[r²SCAN] (101) gamma-cesium lead iodide surface in Pnma: electron affinity (semilocal DFT) = 3.15 eV, ionization potential (semilocal DFT) = 6.03 eV [experimental value: CsPbI3 (orthorhombic perovskite, Pnma): ionisation energy 6.25 eV (film, UPS with fitted band onset)]